LaYMn<sub>4</sub>Si<sub>4</sub> [Cmmm] / optB88-vdW / magnetic moment per atom 0.7 μB per atom
C<sub>4</sub>H<sub>4</sub>N<sub>8</sub>O<sub>2</sub> [P2<sub>1</sub>/c], at a pressure of 3 GPa / r²SCAN+D4 / mean atomic volume 9 Å3/atom [measured: C4H4N8O2 (P21/c) at ambient pressure: volume = 10.03 Å³/atom (153 K, diffraction)]